C4H10N2O4 (Pccn): calculated and measured properties

Volume: expt.: 8.60 Å³/atom (293 K, diffraction) | calculated: r2SCAN+D3(BJ)-ATM 8.37 Å³/atom; PET-MAD-S 1.6+D3(BJ) (machine-learned potential) 8.368 Å³/atom; r2SCAN+D3(BJ) 8.314 Å³/atom; rVV10 8.463 Å³/atom